Formula  Space group  Case  Method  Remark  Result  observed
yttrium scandium indium nitride (YSc2In3N6)  P4/mmm  Sr_Y defect, 1 in 4  PBEsol  doubtful  net spin moment of the cell 0.270 μB; largest spin moment on one atom 0.044 μB  -
Hf-Zr-Ag compound HfZr2Ag  P4/mmm  -  r²SCAN+rVV10  -  calculated band gap 0.00 eV  -
lithium thallium zinc selenide (LiTlZnSe2)  C2/m  -  PBEsol  without LO-TO splitting  highest zone-center phonon frequency 372 cm-1  -
CdAlSbSe  R3m  (11-20) surface, 10.8 Å film  PBEsol  -  ionization energy 5.18 eV  -
ZrSe2Br2  P-1  two-dimensional structure, 2 layers  LDA  -  ionization energy 5.97 eV  -
PtGe2  Pnnm  (110) surface, 16.9 Å film  HSE06  -  work function 4.41 eV  -
KTlO2  R-3m  (11-20) surface, 5.2 Å film  r2SCAN  -  calculated smallest direct gap 1.955 eV  -
strontium titanium tantalum oxide (Sr2TiTaO6)  Fm-3m  neutral V_Ti defect, 40-atom cell  r2SCAN  -  density of states within about 0.4 eV of the Fermi level 0.000 states/eV per atom  -
SnGe8C  Cm  -  r²SCAN+rVV10+SOC  -  density of states within about 0.4 eV of the Fermi level 0.103 states/eV per atom  -
barium palladium germanide (BaPd6Ge4)  P-6m2  In_Ge defect (9-fold site), 1 in 12  HSE06  -  density of states within about 0.4 eV of the Fermi level 0.323 states/eV per atom  -
CaLaCo4Ge4  P4/mmm  Zr substituting for La, 1 in 4  HSE06  -  density of states within about 0.4 eV of the Fermi level 0.302 states/eV per atom  -
rock-salt PbSe  Fm-3m  -  HSE06  -  calculated widest gap near the Fermi level 0.791 eV; calculated gap between filled and empty levels 0.791 eV  band gap 0.26 eV (295 K, optical absorption edge)
YScC3N6  Cm  -  PBEsol  -  mean electron effective mass 0.88 m_e  -
BaCuPS4  I-4  (100)-oriented surface, 6.8 Å film  PBEsol  -  calculated smallest direct gap 2.303 eV  -
Ba2Au2SnAs  P-6m2  Zn substituting for As, 1 in 4  vdW-DF3-opt2  -  density of states within about 0.4 eV of the Fermi level 0.523 states/eV per atom  -
strontium cobalt nitride (SrCo2N2)  I4/mcm  (100)-oriented surface, 12.0 Å film  r2SCAN  -  surface energy 2.11 J/m2  -
hafnium nickel germanide (HfNiGe)  F-43m  -  PBEsol  -  calculated smallest direct gap 1.224 eV  -
Cu2ZnSiSTe3  Cm  As_Te defect (site 1 of 2), 1 in 12  r²SCAN+D3(BJ)-ATM  -  substitution energy 0.58 eV  -
Ta-Mo compound Ta4Mo  -  film, in (001) orientation,, about 8 Å thick ({100} on the underlying cubic axes), with V for the outermost Ta  HSE06  -  work function 3.29 eV  -
FeBi2F8  C2/m  (010) surface, 11.0 Å film  PBEsol  -  largest spin moment on one atom 3.442 μB  -
TlCdF2Cl  P4mm  neutral H_i defect, 30-atom cell, from the pure elements  vdW-DF2  doubtful: it includes the strain energy of another functional's geometry  formation energy 1.93 eV  -
Sc-Mn-Ga compound Sc6MnGa5  Immm  (001)-oriented surface, 20.8 Å film  r2SCAN  -  mean distance to the nearest neighbour 2.815 Å; distance between the film's outermost nuclei 18.68 Å; shortest distance between two atoms 2.785 Å  -
Ir-In compound Ir2In5  -  film, in (001) orientation,, about 11 Å thick, with La for the outermost In  HISS  -  work function 4.09 eV  -
strontium copper fluoride (Sr2CuF6)  Cmce  neutral V_Cu defect, 36-atom cell  PBEsol  doubtful: the moment doesn't fit the electron count, so bands are partly filled on this k-mesh  net spin moment of the cell 3.735 μB; largest spin moment on one atom 1.027 μB  -